Task: estimate the r2SCAN-L result for ZrTiSi (P$\bar{6}$2m).
Answer: density of states N(E) averaged over approximately E$_{F}$ ± 0.2 eV 0.646 states/eV per atom

Task: estimate the r2SCAN result for Ti$_{2}$Ru (P4/mmm).
Answer: theoretical E$_{gap}$ 0.00 eV

Task: estimate the optB88-vdW result for HfTiZr$_{2}$S$_{6}$Se$_{2}$ (Cm).
Answer: hole conductivity effective mass (directional harmonic mean) 0.285 m_0

Task: estimate the PET-OMAD-S (machine-learned potential) result for zinc blende CdSe (F$\bar{4}$3m).
Answer: isotropic shear modulus μ (Hill approximation) 14.65 GPa, Young's modulus (Voigt–Reuss–Hill average) 40.13 GPa, single-crystal elastic constant C11 62.15 GPa, single-crystal elastic constant C12 45.66 GPa, single-crystal elastic constant C44 21.52 GPa and maximum zone-centre vibrational frequency of the computational cell 181.4 cm-1
Measurements on CdSe (F-43m) find a Young's modulus of 53 GPa (film, on GaSb (211)B substrate, nanoindentation). Measurements on CdSe (P63mc) find a shear modulus of 15.3 GPa.

Task: estimate the HSE06 result for BaIrSiO$_{6}$ (P312) (remark: doubtful).
Answer: theoretical E$_{gap}$ 0.96 eV

Q: What does PBEsol give for BaCu$_{2}$HfS$_{4}$ (I222) (-2.4% strain applied along the [100] axis)?
A: The theoretical E$_{gap}$ is 1.26 eV.

Task: estimate the LDA result for Au2SnSSe2 (Cmc21).
Answer: hole conductivity effective mass (directional harmonic mean) 0.931 m_0

Task: estimate the BEEF-vdW result for WSnS$_{2}$Se$_{2}$ (P$\bar{3}$m1) (in the VSnS$_{2}$Se$_{2}$ lattice).
Answer: density of states N(E) averaged over approximately E$_{F}$ ± 0.2 eV 0.280 states/eV per atom

Task: estimate the PET-MAD-S 1.6 (machine-learned potential) result for Mg₂Zn₄TeSSe₄ (#12) (same cell size and shape as Mg₂Cd₄TeSSe₄).
Answer: lowest optical phonon frequency at Γ (imaginary shown as negative) -114.9 cm-1

Q: What does AM05 give for NaLiZrF$_{6}$ (P312) (remark: doubtful: it includes the strain energy of another functional's geometry)?
A: The ΔE$_{mix}$ vs. P$\bar{3}$1m Na$_{2}$ZrF$_{6}$ and P$\bar{3}$1m Li$_{2}$ZrF$_{6}$ is 13.16 meV/atom.

Q: What does PBEsol give for CsScO$_{2}$ (P4/nmm)?
A: The single-crystal elastic constant C13 is 36.09 GPa, the single-crystal elastic constant C33 is 38.19 GPa, the single-crystal elastic constant C44 is 23.30 GPa, the Poisson's ratio from the Hill-averaged bulk and shear moduli is 0.275, the longitudinal acoustic velocity (polycrystalline average) is 4.171 km/s and the transverse wave speed c$_{T}$ in a polycrystalline solid is 2.324 km/s.

Q: What does PBEsol give for TlAt (Fm$\bar{3}$m)?
A: The mean electronic dielectric constant ε$_{∞}$ is 8.252, the polarization-averaged long-wavelength refractive index is 2.873 and the Δn (n$_{e}$ − n$_{o}$) is 0.000.

Task: estimate the HSE06 result for ScCo$_{3}$B$_{2}$ (P6/mmm).
Answer: theoretical E$_{gap}$ 0.00 eV

Q: What does RS-DDH give for Fr2PdH6 (Fm-3m) (at 4 GPa)?
A: The theoretical direct band gap is 5.276 eV.

Task: estimate the v2-sregTM result for Y$_{2}$Ni$_{2}$Te (P$\bar{6}$m2) (biaxially strained by +1% in the (0001) plane).
Answer: density of states N(E) averaged over approximately E$_{F}$ ± 0.2 eV 1.179 states/eV per atom

Task: estimate the PBEsol result for cubic Cs$_{2}$NaFeCl$_{6}$ (shear strain of +0.75% between the [001] and [110] directions) (remark: without LO-TO splitting).
Answer: highest phonon wavenumber at q = 0 (without LO–TO splitting) 285 cm-1
Experiment gives unstrained Cs2NaFeCl6 (Fm-3m) a highest zone-centre phonon of 299.7 cm⁻¹ (single crystal, 110 K, polarised Raman scattering).